Simulation summary

| formula | symmetry | system | method | volume [Å³/atom] | expt. |
|---|---|---|---|---|---|
| BaPt3Ga2 | P6/mmm | - | GGA-PBEsol | 18.7 | - |
| Sb2ScAlO6 | R3m | - | GGA-PBEsol | 12.8 | - |
| B2 YZn | Pm-3m | under 0.5 GPa pressure | LDA | 20.8 | YZn (Pm-3m) at ambient pressure: volume = 22.56 Å³/atom (diffraction) |
| Ti2Ge5C7 | R3m | -2.4% biaxial strain in the (0001) plane | PET-OMat-S (machine-learned potential) | 12.1 | - |
| MgPd2Ag | Fm-3m | - | EAM (force field) | 17.0 | - |
| Rb2SBr4 | I4/mmm | - | PET-OMat-S (machine-learned potential) | 40.2 | - |
| CaAg2Zn2 | I4/mmm | - | HSE | 20.9 | - |
| TaWMoC3 | R3 | - | GGA-PBEsol | 10.6 | - |
| In3Al2NSb4 | Imm2 | - | GGA-PBEsol | 27.2 | - |
| MgYIr2Ga2 | P-3m1 | - | r²SCAN | 17.6 | - |
| CeScSi | I4/mmm | - | MACE-MPA-0 (machine-learned potential) | 23.5 | volume = 24.26 Å³/atom (diffraction) |
| Ga2Se2Te | I41md | -1% [001] uniaxial strain | HSE | 29.3 | unstrained Ga2Se2Te (I41md): volume = 28.26 Å³/atom (diffraction) |
| SnGe3Si6 | R3m | - | r2SCAN0 | 21.9 | - |
| IrCu8 | I4/mmm | -0.75% [110] uniaxial strain | r²SCAN | 11.8 | - |
| CaRhP | P63/mmc | - | MS-B86bl | 19.9 | - |
| 2H-ZnSe | - | - | PET-OMat-S (machine-learned potential) | 23.7 | volume = 22.39 Å³/atom (diffraction) |